Calculated properties

## NiPd [P-6m2], on the lattice of NiCu
DFT (PBEsol) results
total magnetic moment per atom: 0.47 Bohr magnetons per atom

## FePd2PtNi4 [P4mm]
DFT (PBE) results
total magnetic moment per atom: 0.80 Bohr magnetons per atom

## β-Co
DFT (PBE) results
total magnetic moment per atom: 1.69 Bohr magnetons per atom
measured: saturation moment per atom = 1.7 μB (close-packed cubic)

## NiIn2O4 [Fd-3m]
r2SCAN meta-GGA results
total magnetic moment per atom: 0.29 Bohr magnetons per atom

## Ba2Ni5Ga4 [Cmce]
DFT (PBE) results
total magnetic moment per atom: 0.00 Bohr magnetons per atom

## Ba2FeTaO6 [P4/mmm], using the Ba2ScTaO6 cell parameters
revTPSS results
total magnetic moment per atom: 0.44 Bohr magnetons per atom

## Ru6GeSi [P4/mmm]
r2SCAN+rVV10 results
total magnetic moment per atom: 0.69 Bohr magnetons per atom

## VNbSe4 [Cmmm], (001)-plane biaxial strain: -2%
DFT (PBEsol) results
total magnetic moment per atom: 0.08 Bohr magnetons per atom

## AgNdO2 [I41/amd]
DFT (PBE) results
total magnetic moment per atom: 0.74 Bohr magnetons per atom

## MnNiCl2I2 [Cm], +2.4% uniaxial strain along [001]
HSE06 hybrid DFT results
total magnetic moment per atom: 1.17 Bohr magnetons per atom

## TaNb2MoCo8 [P3m1]
r2SCAN+rVV10 results
total magnetic moment per atom: 1.18 Bohr magnetons per atom

## CrTiCN [Cm], +3.6% shear strain between [001] and [010]
DFT (PBE) results
total magnetic moment per atom: 0.00 Bohr magnetons per atom

## L12 Pd3Fe
DFT (PBEsol) results
total magnetic moment per atom: 1.07 Bohr magnetons per atom
measured: saturation moment per atom = 1.09 μB (experimental moment per formula unit)

## EuMnIn4 [Pmma]
PBE+U results
total magnetic moment per atom: 0.72 Bohr magnetons per atom

## MnCd3 [P4/mmm], +2.25% shear strain between [100] and [001]
BLYP results
total magnetic moment per atom: 0.00 Bohr magnetons per atom

## AgInCr4Se8 [F-43m], (111)-plane biaxial strain: -2.25%
DFT (PBE) results
total magnetic moment per atom: 0.86 Bohr magnetons per atom

## CsNiHfF7 [Cmcm]
PBE+U results
total magnetic moment per atom: 0.20 Bohr magnetons per atom

## Ni [Fm-3m]
r2SCAN meta-GGA results
total magnetic moment per atom: 0.75 Bohr magnetons per atom
measured: saturation moment per atom = 0.6 μB (bulk value)

## NbMo2ReS8 [P-6m2]
DFT-LDA results
total magnetic moment per atom: 0.00 Bohr magnetons per atom

## Re3Mn3In2C2 [P4mm]
r2SCAN meta-GGA results
remark: not the ground state
total magnetic moment per atom: 1.00 Bohr magnetons per atom

## MnFePt6 [I4/mmm]
DFT (PBEsol) results
total magnetic moment per atom: 0.00 Bohr magnetons per atom

## FeBr2, 2D sheet, both in-plane lattice constants changed by +4%
DFT (PBE) results
total magnetic moment per atom: 1.33 Bohr magnetons per atom

## Ru2FeSn [Fm-3m]
DFT-LDA results
total magnetic moment per atom: 0.96 Bohr magnetons per atom
measured: saturation moment per atom = 0.825 μB (Heusler, 77 K, in a field of 7 kOe)

## GdRuNiSi2 [I-4m2]
LDA (VWN) results
total magnetic moment per atom: 1.41 Bohr magnetons per atom